Simulation summary

Within r2SCAN, an O substitutional on B (O_B) in AlB2 (space group P6/mmm, No. 191) (1-in-36 replacement) is found to have an a of 3.010 angstrom, a unit-cell edge length c of 3.278 angstrom, an average of the 3 shortest interatomic distances from the doping site of 1.714 angstrom and a relative variation of the volume per atom of 1.471 %.

A Hf substitutional on Ta (Hf_Ta) (site 2 of 4) in Nb4Ta4AsP7 (space group Cm, No. 8) (1-in-8 replacement) was studied in r2SCAN, where its a equals 15.29 angstrom, its unit-cell edge length b equals 3.355 angstrom, its unit-cell edge length c equals 12.00 angstrom, its average of the 6 shortest interatomic distances from the doping site equals 2.592 angstrom and its relative variation of the volume per atom equals 0.862 %.

As measured, TiCl2 (P-3m1) has a density of 3.1 g/cm³. Within HSE06+D3, TiCl2 (space group Fmm2, No. 42) is found to have an a of 3.222 angstrom, a unit-cell edge length b of 12.81 angstrom, a unit-cell edge length c of 5.568 angstrom, a mass per unit volume of 3.434 g/cc, an avg. NN distance r_NN of 2.433 angstrom and a mean interlayer d-spacing of 6.404 angstrom.

Within r2SCAN, P substituting for Ge (next to 1 Ge, 1 Si and 2 Sn) in Sn2SiGe2 (space group Cm) (12.5% P) is found to have an a of 21.89 angstrom, a unit-cell edge length b of 4.258 angstrom, a unit-cell edge length c of 5.937 angstrom, an average of the 4 shortest interatomic distances from the doping site of 2.507 angstrom and a relative variation of the volume per atom of -0.230 %.

Experiment gives Mn3Ga (P63/mmc) a = 5.401 Å (powder, X-ray diffraction). Within r2SCAN, D019 Mn3Ga (space group P63/mmc) (remark: not the ground state) is found to have an a of 5.474 angstrom and a unit-cell edge length c of 4.443 angstrom.

Within PBEsol, a Ni substitutional on Fe (Ni_Fe) in L12 Pd3Fe (1-in-8 replacement) is found to have an a of 3.821 angstrom, an average of the 12 shortest interatomic distances from the doping site of 2.704 angstrom and a relative variation of the volume per atom of -0.365 %.

Within r2SCAN, TiCuTlTe3 (space group P-1, No. 2) is found to have an a of 4.001 angstrom, a unit-cell edge length b of 8.614 angstrom and a unit-cell edge length c of 10.55 angstrom.

BaNi3Ga2 (space group P-1) was studied in r2SCAN, where its a equals 4.214 angstrom, its unit-cell edge length b equals 7.627 angstrom and its unit-cell edge length c equals 7.918 angstrom.

Mn substituting for Mg (8-fold site) in Mg4Sc5Au (space group P4/mmm) (1 in 16) was studied in r2SCAN, where its a equals 3.530 angstrom, its unit-cell edge length c equals 17.58 angstrom, its average of the 8 shortest interatomic distances from the doping site equals 2.797 angstrom and its relative variation of the volume per atom equals -1.626 %.

Within r2SCAN, BiZnPd6 (space group P4/mmm, No. 123) is found to have an a of 4.011 angstrom and a unit-cell edge length c of 7.885 angstrom.

Within r2SCAN, a Bi substitutional on W (Bi_W) (15-fold site) in W5Si3 (space group C2/c, No. 15) (1-in-20 replacement) is found to have an a of 10.90 angstrom, a unit-cell edge length b of 9.676 angstrom, a unit-cell edge length c of 4.999 angstrom, an average of the 15 shortest interatomic distances from the doping site of 2.983 angstrom and a relative variation of the volume per atom of 2.507 %.

BaSi2 (space group C2/m, No. 12) was studied in PBEsol, where its a equals 12.15 angstrom, its unit-cell edge length b equals 4.174 angstrom and its unit-cell edge length c equals 7.170 angstrom.